Calculated properties

Ba5BiPO2 in Cm / DFT-HSE06 / absorption edge at α = 10 μm⁻¹ 2.301 eV / reflectance at 589 nm 29.43 % / RI at 589 nm 3.355 / extinction coefficient at 589 nm 0.229 / RI at 193 nm 1.357 / extinction coefficient at 193 nm 1.330
Pb2HfNbO6 in P4/mmm, P4/mmm order with 67% unlike pairs / DFT-r2SCAN / mean atomic volume 14 A^3/atom
SiP in R3m / r²SCAN+D3(BJ) / K0 44 GPa
Sb4SiSe8 in F-43m / DFT-HSE06 / calculated direct gap Eg,dir 1.641 eV
Y6As2SbBi3 in C2/m, -4.5% [100] uniaxial strain / DFT-r2SCAN / a 18.08 angstrom / unit-cell edge length b 4.361 angstrom / c 8.698 angstrom / calculated density 7.068 g/cc / mean nearest-neighbour distance 2.923 angstrom / minimum distance from As to its nearest neighbors 2.845 angstrom
MgAg4As2 in R-3m / DFT-r2SCAN / DOS within ~0.2 eV of EF 0.099 states/eV per atom
ZrNbW4Cr2N4 in I4mm, -2.4% [001] uniaxial strain / PET-MAD-S 1.6 (machine-learned potential) / mean atomic volume 12 A^3/atom
In2TiF6 in P-3m1 / WC / orientationally averaged effective hole mass (harmonic average) 1.398 mₑ
CaCuAs in I41md / DFT-r2SCAN / mean atomic volume 20 A^3/atom
C10H2CuF12O4 in P-1, P = 3 GPa / r²SCAN+D3(BJ)-ATM / mean atomic volume 10 A^3/atom; vs experiment: C10H2CuF12O4 (P-1) at ambient pressure: volume 12.02 Å³/atom (100 K, diffraction)
La2Ir3CuGa4 in P-4m2, +1% isotropic strain within the (110) plane / DFT-HSE06 / calculated band gap Eg 0.0 eV
ZnHg3Te4 in Amm2 / vdW-DF / mean atomic volume 38 A^3/atom
AgBiOSe in P4/nmm / DFT (LDA) / calculated direct gap Eg,dir 0.325 eV
Zn2B2SiO7 in P-421m / DFT-HSE06 / calculated band gap Eg 5.4 eV
Zr2TiCN2 in P3m1, +1.2% [0001]/[1-100] shear strain / MGGAC / DOS within ~0.2 eV of EF 0.312 states/eV per atom
C5H4N2O2 in P21/m, P = 2 GPa / optB88-vdW / calculated band gap Eg 2.7 eV
beta-GaSe in P63/mmc, -1% [0001] uniaxial strain / rev-vdW-DF2 / calculated band gap Eg 0.6 eV; vs experiment: unstrained GaSe (P63/mmc): band gap 2.0 eV
Hf3Zr3PtNi in R3 / PET-OMat-S (machine-learned potential) / second-order elastic constant C44 47.40 GPa / Hill-averaged Poisson ratio 0.399 / longitudinal sound speed in the polycrystalline material 3.683 km/s / transverse sound velocity vt of the polycrystalline aggregate 1.512 km/s / θD^el 188.7 K
Ag2MnSiSSe3 in Cm / DFT-PBEsol / K0 62 GPa
SnBi2ZrO6 in R3 / r²SCAN50 / calculated direct gap Eg,dir 5.520 eV
Ga2Al2BAs5 in Cm, Cm order with 58% unlike pairs / MACE-MPA-0+D3(BJ) (machine-learned potential) / mean atomic volume 21 A^3/atom
Cu2ZnGeS4 in Ama2, (001) in-plane biaxial strain of -3%, no out-of-plane cell relaxation / DFT-r2SCAN / median optical transition energy E_med 5.348 eV / E_strain 20.83 meV/atom / average in-plane stress (σxx + σyy)/2 (tensile > 0) -6.219 GPa
In4Al2P5As in P3m1, (0001) in-plane biaxial strain of +1.6%, no out-of-plane cell relaxation / DFT-r2SCAN / orientationally averaged effective hole mass (harmonic average) 0.251 mₑ / E_strain 6.547 meV/atom / average in-plane stress (σxx + σyy)/2 (tensile > 0) 2.630 GPa
CaMnTeSO8 in P3m1, on the lattice of CaMgTeSO8 / DFT-PBEsol / maximum local spin moment 4.360 μB